Simulation summary

wurtz-kesterite ZnAg2SiS4 by r²SCAN+rVV10 => lowest E_f (antisite pair) 0.52 eV
Mn3V2O8 in Cmce by r²SCAN+U => E_f(V_O) at the surface 3.56 eV
CaSi7N10 in Pc by HSE06 => computed smallest valence-to-conduction band separation at the same k-point 5.23 eV
HfTi2O6 in C2/m by HSE06 with spin-orbit coupling => computed band gap 4.69 eV
Zn2GeS4 in I-4 by HSE06 => V/N 21.0 Å^3/atom
Bi3Rh2 in P63/mmc, No. 194, (10-10) face, slab: large by RPBE => RPBE adsorption energy of OOH 3.67 eV
GaNbSi in Cmcm, No. 63, (131) face by the study of adsorption in HSE06 (starting from r²SCAN's structures) => ΔE_O* (HSE06) -0.993 eV
Sn18Zr30Si5Sb in R-3m, No. 166 by r2SCAN => computed band gap 0.00 eV
BaV2P4O14 in P-1, No. 2 by r²SCAN+U => shear modulus G 43 GPa, Young's modulus (Y) 104 GPa
Rh2MnTe4 in C2/m, No. 12 by r²SCAN+rVV10 => V/N 24.1 Å^3/atom
Cu7Ni5 in P-3m1, No. 164 by r2SCAN => crystal density 9.26 g/cm^3, energy relative to competing phases 13 meV atom⁻¹, cohesion energy 4.20 eV atom⁻¹, density of states at the Fermi level 0.66 per eV per atom
Ta4SrO11 in P6322, No. 182 by r2SCAN => shear modulus G 37 GPa, Young's modulus (Y) 103 GPa
ErNa3Br6 in P21/c, No. 14 by r²SCAN+rVV10 (remark: 4f levels left out) => computed band gap 5.02 eV
A15 trimolybdenum silicide in Pm-3n, No. 223, isolated Ge solute atom by r2SCAN => E_sol(Ge_Si) -0.62 eV, E_sol(Ge_Si) at the solubility limit 0.01 eV, misfit volume of substitutional germanium on the silicon sublattice 1.8 Å³, Ge–vacancy binding energy for Ge on the Si site 0.16 eV
Al3Mn in P-1, No. 2, no spin by r2SCAN => formation energy -0.05 eV atom⁻¹; vs expt.: Al3Mn (phase not stated): formation enthalpy -15.3 kcal/mol (298 K)
NiBi12O20 in I23, No. 197, (110) face, slab: large by r2SCAN => hydrogen adsorption energy calculated with the r²SCAN functional -2.03 eV, r2SCAN Ead(CH3) -0.77 eV, atomic hydrogen adsorption energy minus CH3 adsorption energy from the r²SCAN meta-GGA -1.26 eV
Mn3Mg8O11 in R-3m, No. 166 by r²SCAN+U+rVV10 => shear modulus G 113 GPa, Young's modulus (Y) 276 GPa
Ta4Ir in I4/m, (210) surface by r2SCAN => work function φ 4.46 eV
rocksalt magnesium oxide by the study of doping limits (r²SCAN, against HSE06's band edges) => EF − EV at the p-type doping limit 0.11 eV, n-type doping limit below the conduction band minimum 0.57 eV
Ni3Si2 in Cmcm, No. 63, N_i by r2SCAN (remark: with the framework broken) => binding energy Eb of one inserted N atom -1.26 eV
Nb3O in R-3c, No. 167, (10-14) face by RPBE (remark: on (10−14), next to Nb) => Ea(CH4(g) dissociative adsorption, RPBE) 0.458 eV, ETS for CH4 dissociation in RPBE 0.46 eV, E_ads(dissociated CH4, adjacent fragments, RPBE) -0.48 eV
barium orthovanadate (Ba3V2O8) in R-3m, No. 166, (0001) face by r²SCAN+rVV10 => surface energy 0.71 J/m2
Ti2Sn in P63/mmc by PBEsol => V/N 17.7 Å^3/atom; vs expt.: volume 17.81 Å³/atom (diffraction)
InSbSe in Pbam, No. 55 by r²SCANh => computed smallest valence-to-conduction band separation at the same k-point 1.55 eV, crystal density 5.50 g/cm^3, energy relative to competing phases -19 meV atom⁻¹
Mn3O2F4 in P42/mnm, No. 136 by r²SCAN+U => crystal density 4.25 g/cm^3, energy relative to competing phases 30 meV atom⁻¹
Lu4Hf3O12 in P-1, neutral O vacancy, O-rich by r2SCAN => energy of formation 6.78 eV
Sc3SeS2 in Immm, No. 71 by r2SCAN => shear modulus G 55 GPa, Young's modulus (Y) 139 GPa
magnesium hafnate (MgHfO3) in R3c, No. 161, (01-15) face by r²SCAN+rVV10 => surface energy 2.13 J/m2
Bi4In4K3 in Immm, No. 71 by r²SCAN+rVV10 => computed band gap 0.00 eV
BaB2Se6 in Cmce, No. 64 by r2SCAN => shear modulus G 12 GPa, Young's modulus (Y) 31 GPa
CoSn-type TlPt by r²SCAN+rVV10 => crystal density 15.43 g/cm^3, energy relative to competing phases 22 meV atom⁻¹, cohesion energy 4.39 eV atom⁻¹, density of states at the Fermi level 0.26 per eV per atom
AlFeSi in I4mm, No. 107, (100) face by r2SCAN (remark: on (100), N next to Al and Si, H to Fe) => r2SCAN final-state (FS) energy of NH3 split into neighbouring adsorbates -1.28 eV